Computed values

Within SevenNet-0 (machine-learned potential), ZrAgCuAl [#99] is found to have an elastic tensor component C11 of 86.90 GPa, an elastic tensor component C12 of 89.20 GPa, an elastic tensor component C13 of 87.02 GPa, an elastic tensor component C33 of 129.5 GPa and an elastic tensor component C44 of 49.20 GPa. CdCu2S2 [I4/mmm] was studied in PET-OMat-S (machine-learned potential), where its elastic tensor component C11 equals 104.4 GPa, its elastic tensor component C12 equals 33.74 GPa, its elastic tensor component C13 equals 35.24 GPa, its elastic tensor component C33 equals 92.44 GPa and its elastic tensor component C44 equals -46.98 GPa. Within PET-MAD-S 1.6 (machine-learned potential), W2Al3 [#139] is found to have an elastic tensor component C11 of 150.5 GPa, an elastic tensor component C12 of 190.3 GPa, an elastic tensor component C13 of 117.4 GPa, an elastic tensor component C33 of 313.9 GPa and an elastic tensor component C44 of 101.3 GPa. 3R-silver indium oxide (at 16 GPa) was studied in DFT-PBEsol, where its elastic tensor component C11 equals 238.5 GPa, its elastic tensor component C12 equals 130.2 GPa, its elastic tensor component C13 equals 158.2 GPa, its elastic tensor component C33 equals 469.4 GPa and its elastic tensor component C44 equals -6.80 GPa. ZrSiC2 [#156] (-4.5% biaxial strain in the (0001) plane) was studied in DFT-PBEsol, where its elastic tensor component C11 equals 335.1 GPa, its elastic tensor component C12 equals 109.0 GPa, its elastic tensor component C13 equals 133.3 GPa, its elastic tensor component C33 equals 335.9 GPa, its elastic tensor component C44 equals -13.41 GPa and its total energy per atom referenced to zero strain equals 41.95 meV per atom. Within PET-OMAD-S (machine-learned potential), TaCu2Ga [#225] is found to have an elastic tensor component C11 of 148.3 GPa, an elastic tensor component C12 of 160.6 GPa and an elastic tensor component C44 of 36.76 GPa. Within DFT-r2SCAN, Pt2GeSi [#123] (remark: doubtful: the cell is unstable against strain in DFT) is found to have an elastic tensor component C11 of 184.8 GPa, an elastic tensor component C12 of 149.4 GPa, an elastic tensor component C13 of 123.0 GPa, an elastic tensor component C33 of 134.9 GPa and an elastic tensor component C44 of -41.57 GPa. CsCl-type titanium monoaluminide was studied in MACE-MPA-0 (machine-learned potential) (remark: doubtful: the cell is unstable against strain in DFT), where its elastic tensor component C11 equals 40.73 GPa, its elastic tensor component C12 equals 119.7 GPa and its elastic tensor component C44 equals 73.86 GPa. Within PET-OMat-S (machine-learned potential), Ag2ZnGe [F-43m] (on the lattice of Li2ZnGe) is found to have an elastic tensor component C11 of 159.0 GPa, an elastic tensor component C12 of 211.6 GPa and an elastic tensor component C44 of 42.91 GPa. YTl [#166] was studied in PET-OMAD-S (machine-learned potential), where its elastic tensor component C11 equals 55.06 GPa, its elastic tensor component C12 equals 58.41 GPa and its elastic tensor component C44 equals 38.15 GPa. NaNCO [R3m] (at 2 GPa) was studied in DFT-PBEsol, where its elastic tensor component C11 equals 46.09 GPa, its elastic tensor component C12 equals 21.41 GPa, its elastic tensor component C13 equals 32.21 GPa, its elastic tensor component C33 equals 119.1 GPa and its elastic tensor component C44 equals -6.43 GPa. Within SevenNet-0 (machine-learned potential), PdTi [#123] (on the lattice of PdCd) is found to have an elastic tensor component C11 of 71.08 GPa, an elastic tensor component C12 of 85.59 GPa, an elastic tensor component C13 of 90.92 GPa, an elastic tensor component C33 of 115.2 GPa and an elastic tensor component C44 of 6.79 GPa. Within DFT-PBEsol, α-GeTe [R3m] (+2.4% biaxial strain in the (0001) plane) is found to have an elastic tensor component C11 of 94.61 GPa, an elastic tensor component C12 of 13.95 GPa, an elastic tensor component C13 of 23.47 GPa, an elastic tensor component C33 of 54.27 GPa and an elastic tensor component C44 of -9.96 GPa. ZrNbC [#160] was studied in PET-MAD-S 1.6 (machine-learned potential), where its elastic tensor component C11 equals 235.7 GPa, its elastic tensor component C12 equals 123.2 GPa, its elastic tensor component C13 equals 74.20 GPa, its elastic tensor component C33 equals 218.7 GPa and its elastic tensor component C44 equals -138.8 GPa. B1 lutetium monosulfide was studied in DFT-PBE, where its elastic tensor component C11 equals 264.1 GPa, its elastic tensor component C12 equals 24.85 GPa, its elastic tensor component C44 equals 20.14 GPa, its polycrystalline Poisson's ratio ν (Hill average) equals 0.312, its aggregate compressional wave velocity VP equals 4.313 km/s and its transverse elastic wave velocity in the polycrystal equals 2.256 km/s. AgCu2In [P-6m2] was studied in PET-OMat-S (machine-learned potential) (remark: doubtful: the cell is unstable against strain in DFT), where its elastic tensor component C11 equals 80.60 GPa, its elastic tensor component C12 equals 81.58 GPa, its elastic tensor component C13 equals 57.38 GPa, its elastic tensor component C33 equals 122.0 GPa and its elastic tensor component C44 equals 21.52 GPa. LiMg2P2 [#139] was studied in MACE-MPA-0 (machine-learned potential) (remark: doubtful: the cell is unstable against strain in DFT), where its elastic tensor component C11 equals 98.11 GPa, its elastic tensor component C12 equals 33.94 GPa, its elastic tensor component C13 equals 45.90 GPa, its elastic tensor component C33 equals 116.7 GPa and its elastic tensor component C44 equals -13.00 GPa. Within DFT-PBEsol, AgCu2Al [P-6m2] (remark: doubtful: the cell is unstable against strain in DFT) is found to have an elastic tensor component C11 of 87.42 GPa, an elastic tensor component C12 of 126.3 GPa, an elastic tensor component C13 of 83.79 GPa, an elastic tensor component C33 of 161.2 GPa and an elastic tensor component C44 of 31.39 GPa. Within PET-OMAD-S (machine-learned potential), RhO2 (rhodium(IV) oxide) [#136] is found to have an elastic tensor component C11 of 263.2 GPa, an elastic tensor component C12 of 267.3 GPa, an elastic tensor component C13 of 186.6 GPa, an elastic tensor component C33 of 535.9 GPa and an elastic tensor component C44 of 118.2 GPa. Within MACE-MPA-0 (machine-learned potential), VNb [#221] is found to have an elastic tensor component C11 of 229.6 GPa, an elastic tensor component C12 of 110.6 GPa and an elastic tensor component C44 of -8.57 GPa. CdPbSe2 [#115] was studied in PET-MAD-S 1.6 (machine-learned potential) (remark: doubtful: the cell is unstable against strain in DFT), where its elastic tensor component C11 equals 46.71 GPa, its elastic tensor component C12 equals 30.15 GPa, its elastic tensor component C13 equals 38.00 GPa, its elastic tensor component C33 equals 48.89 GPa and its elastic tensor component C44 equals -35.54 GPa. Experimentally, Cu (Fm-3m) has a C11 of 168.4 GPa (single crystal, 300 K, adiabatic), a C12 of 121 GPa (fcc, single crystal), a C44 of 75 GPa (from elastic measurements), a Poisson's ratio of 0.346, a longitudinal speed of sound of 4.76 km/s (293 K, ultrasonic) and a transverse speed of sound of 2.27 km/s (298 K). fcc copper was studied in DFT (LDA), where its elastic tensor component C11 equals 247.6 GPa, its elastic tensor component C12 equals 175.4 GPa, its elastic tensor component C44 equals 110.3 GPa, its polycrystalline Poisson's ratio ν (Hill average) equals 0.342, its aggregate compressional wave velocity VP equals 5.489 km/s and its transverse elastic wave velocity in the polycrystal equals 2.691 km/s. Within DFT-PBEsol, LaAlO3 [P-6m2] (remark: doubtful: the cell is unstable against strain in DFT) is found to have an elastic tensor component C11 of 185.9 GPa, an elastic tensor component C12 of 126.6 GPa, an elastic tensor component C13 of 41.53 GPa, an elastic tensor component C33 of 360.5 GPa and an elastic tensor component C44 of -101.6 GPa. CaGaC [#129] was studied in DFT-PBEsol (remark: doubtful: the cell is unstable against strain in DFT), where its elastic tensor component C11 equals 69.44 GPa, its elastic tensor component C12 equals 89.77 GPa, its elastic tensor component C13 equals 34.16 GPa, its elastic tensor component C33 equals 139.8 GPa and its elastic tensor component C44 equals 31.69 GPa.